According to PET-OMat-S (machine-learned potential), Ba<sub>2</sub>IrO<sub>4</sub> in I4/mmm (-1% equibiaxial strain in (001)) has a V/N of 15.7 Å³ per atom.
At the DFT-r2SCAN level, InSbSe<sub>2</sub> in P4/mmm shows a V/N of 26.0 Å³ per atom.
At the rSCAN level, Li<sub>6</sub>PO<sub>5</sub>Cl in F-43m shows a V/N of 10.6 Å³ per atom.
At the optB88-vdW level, SiGe in P-4m2 shows a V/N of 22.5 Å³ per atom.
According to DFT-PBEsol, Au<sub>3</sub>NbS<sub>2</sub>Se<sub>2</sub> in Cmm2 (remark: doubtful) has a V/N of 25.8 Å³ per atom.
At the r2SCAN+D3(BJ) level, Ti<sub>2</sub>S<sub>3</sub>Te in P3m1 (under 6 GPa pressure) shows a V/N of 18.7 Å³ per atom.
According to PBE+U, Na<sub>2</sub>CrF<sub>6</sub> in P-3 has a V/N of 13.9 Å³ per atom.
According to SevenNet-l3i5 (machine-learned potential), Co<sub>6</sub>LiZnGa<sub>4</sub> in I4/mmm (+1% equibiaxial strain in (100)) has a V/N of 12.0 Å³ per atom.
According to DFT-r2SCAN, bismuth oxyselenide in I4/mmm (uniaxial strain ∥ [100]: -1.5%) has a V/N of 18.5 Å³ per atom. When unstrained Bi2O2Se (I4/mmm) is measured, the volume is 18.49 Å³/atom (diffraction).
According to PET-MAD-S 1.6 (machine-learned potential), La<sub>4</sub>AsPTe<sub>2</sub> in Pmm2 (-3% equibiaxial strain in (001)) has a V/N of 30.2 Å³ per atom.
At the r2SCAN+D3(BJ) level, 6R-tantalum diselenide in R3m (uniaxial strain ∥ [11-20]: +1%) shows a V/N of 22.0 Å³ per atom. As measured, unstrained TaSe2 (P63/mmc) has a volume of 21.75 Å³/atom (diffraction).
At the r2SCAN+D3(BJ) level, C14H22Cl2Cu2N4O2 in P-1 (at 4 GPa) shows a V/N of 7.9 Å³ per atom. Measurements on C14H22Cl2Cu2N4O2 (P-1) at ambient pressure find a volume of 9.98 Å³/atom (293 K, diffraction).
According to PET-OMat-S (machine-learned potential), CsCdCoH6 in P312 (at 9 GPa) has a V/N of 11.5 Å³ per atom.
At the r2SCAN+rVV10 level, Cs<sub>2</sub>NiH<sub>5</sub> in P4/mmm shows a V/N of 18.7 Å³ per atom.
At the r2SCAN+D3(BJ) level, LuHI<sub>2</sub> in P6<sub>3</sub>/mmc (uniaxial strain ∥ [11-20]: +1.6%) shows a V/N of 25.7 Å³ per atom.
At the BEEF-vdW level, CCl<sub>3</sub>F<sub>3</sub>Si in C2/m shows a V/N of 22.1 Å³ per atom. Experiment gives CCl3F3Si (C2/m) a volume of 21.24 Å³/atom (diffraction).
According to DFT-r2SCAN, AuCu5 in Pmmn (+0.75% uniaxial strain along [001]) has a V/N of 12.6 Å³ per atom.
According to r2SCAN+D3(BJ), C<sub>2</sub>ZnN<sub>2</sub> in I-42d has a V/N of 20.4 Å³ per atom.
According to AM05, RbMgLiTe<sub>2</sub> in I-4m2 has a V/N of 32.2 Å³ per atom.
At the r2SCAN+rVV10 level, C<sub>4</sub>H<sub>12</sub>Sb<sub>10</sub>S<sub>8</sub> in P-1 (under 2 GPa pressure) shows a V/N of 18.2 Å³ per atom.
At the MACE-MPA-0 (machine-learned potential) level, CdZnSnO<sub>4</sub> in P2/m shows a V/N of 12.4 Å³ per atom.
At the SevenNet-0 (machine-learned potential) level, PtGe<sub>3</sub>Ni<sub>2</sub>Si<sub>3</sub> in Amm2 (under 12 GPa pressure) shows a V/N of 14.3 Å³ per atom.
According to HSE06+D3, chlorogermane in Cmc2<sub>1</sub> (+1% equibiaxial strain in (001)) has a V/N of 17.2 Å³ per atom.
According to DFT-r2SCAN, Cu2CdSnSeTe3 in Cm has a V/N of 28.8 Å³ per atom.